First-principles data

When Co (Fm-3m) is measured, the Young's modulus is 199.7 GPa (β (fcc), 298 K). When Co (P63/mmc) is measured, the shear modulus is 76.532 GPa. When Co (cubic close-packed (fcc), nanocrystalline, Fm-3m) is measured, the ordered moment is 1.8 μB (film, 21.6 nm, for Co, 300 K, SQUID magnetometry).
Task: estimate the PBEsol result for Co (space group Fm-3m).
Answer: density of states within about 0.2 eV of the Fermi level 1.144 states/eV per atom, mean Fermi velocity 3.727 10⁵ m/s, spin polarisation near the Fermi level -73.64 %, shear modulus (Hill average) 118.2 GPa, Young's modulus (Hill average) 305.9 GPa and largest spin moment on one atom 1.585 μB

Task: estimate the PBE result for NbTa (space group P4/mmm) (on the lattice of HfTa) (remark: without LO-TO splitting).
Answer: highest zone-center phonon frequency 129 cm-1

Task: estimate the PBE+D3(BJ) result for trigonal Cd2HgZn3Se6 (space group P3m1) (remark: doubtful: the gap is so narrow that the bands may be inverted).
Answer: hole mass (harmonic mean over directions) 0.142 m_e

Q: What does rSCAN give for tetragonal Pb2SnTiO6 (space group P4mm) (under biaxial strain of -4.5% in the (001) plane)?
A: The calculated band gap is 2.21 eV.